ScAuGe (P6₃mc), neutral Au antisite on the Sc site, 36 atoms per supercell
functional: rSCAN
N(E) within ~0.4 eV of EF: 0.214 states/eV per atom

Au₂Bi (Fd-3m), neutral Bi antisite on the Au site, 24 atoms per supercell
functional: PBEsol
remark: doubtful
N(E) within ~0.4 eV of EF: 0.364 states/eV per atom

CoAgSi₄ (R-3m)
functional: PBEsol
N(E) within ~0.4 eV of EF: 0.417 states/eV per atom

A15 Nb3Ge (Pm-3n)
functional: PBEsol
remark: doubtful
N(E) within ~0.4 eV of EF: 1.041 states/eV per atom

Nb₅C₂N₃ (P-6m2)
functional: r2SCAN
N(E) within ~0.4 eV of EF: 0.397 states/eV per atom

TiSnS₂Se₂, Sn-site Bi in a sheet, 25% Bi doping
functional: r2SCAN
N(E) within ~0.4 eV of EF: 0.247 states/eV per atom

Hf₂Se₃Te (P3m1), Se-site I (site 2 of 3), on 1 of 12 sublattice sites
functional: TPSS
N(E) within ~0.4 eV of EF: 0.248 states/eV per atom

NbMnP (Pnma)
functional: r2SCAN
N(E) within ~0.4 eV of EF: 0.663 states/eV per atom
spin polarization P close to the Fermi level: -2.83 %
maximum spin magnetic moment on a single atom: 2.220 Bohr magnetons
experiment: ordered moment 1.2 μB (for Mn)

TaMoS₄ (P-3m1), Ta-site Sb, on 1 of 6 sublattice sites
functional: PBE+D3(BJ)
N(E) within ~0.4 eV of EF: 0.288 states/eV per atom

HfTiSi₄ (F222), neutral Ti vacancy defect, 36 atoms per supercell
functional: PBEsol
N(E) within ~0.4 eV of EF: 0.380 states/eV per atom

WTe2, sheet
functional: PBEsol
N(E) within ~0.4 eV of EF: 0.223 states/eV per atom

ZrTiVN₃ (P-3m1), N-site S (next to 6 Zr), 5.56% S doping
functional: PBE
N(E) within ~0.4 eV of EF: 0.550 states/eV per atom

V₃Cr (Fm-3m), vanadium-site Ta (next to 4 Cr and 4 V), on 1 of 24 sublattice sites
functional: r2SCAN
N(E) within ~0.4 eV of EF: 1.335 states/eV per atom

C15 Laves phase BaPd₂, neutral Ba vacancy defect, 24 atoms per supercell
functional: r2SCAN
N(E) within ~0.4 eV of EF: 0.302 states/eV per atom

WTi₅C₆ (C2/m)
functional: LDA
N(E) within ~0.4 eV of EF: 0.277 states/eV per atom

TaNbW₁₂ (Cmmm)
functional: r2SCAN
remark: doubtful: the average over energy may be far from the value at the Fermi level itself, and can even change the other way
N(E) within ~0.4 eV of EF: 0.411 states/eV per atom

RuIrO₄ (Cmmm), biaxially strained by -1.5% in the (100) plane (tetragonal {110})
functional: PBEsol
N(E) within ~0.4 eV of EF: 0.489 states/eV per atom

Hg₂PBr (R3m)
functional: PBEsol
N(E) within ~0.4 eV of EF: 0.091 states/eV per atom

MgCeLuGe₂ (Cmmm)
functional: PBE
N(E) within ~0.4 eV of EF: 1.240 states/eV per atom
spin polarization P close to the Fermi level: 46.91 %
maximum spin magnetic moment on a single atom: 0.471 Bohr magnetons

MgHfB4 (Pmmm), neutral H interstitial, 24-atom cell
functional: PBE
N(E) within ~0.4 eV of EF: 0.184 states/eV per atom

HfRuP (P31m), B substituting for P (next to 6 Hf and 3 Ru), 1 in 9
functional: r2SCAN
N(E) within ~0.4 eV of EF: 0.420 states/eV per atom

Hf₂CO (R-3m)
functional: PBE
N(E) within ~0.4 eV of EF: 0.270 states/eV per atom

iron monoaluminide (Pm-3m), Al-site Sn, on 1 of 16 sublattice sites
functional: PBEsol
N(E) within ~0.4 eV of EF: 1.081 states/eV per atom
spin polarization P close to the Fermi level: -59.42 %
cell spin magnetic moment: 10.11 Bohr magnetons
maximum spin magnetic moment on a single atom: 0.868 Bohr magnetons

ZrTiN₂ (R-3m), neutral N vacancy defect (next to 6 Zr), 32 atoms per supercell
functional: PBE
N(E) within ~0.4 eV of EF: 0.371 states/eV per atom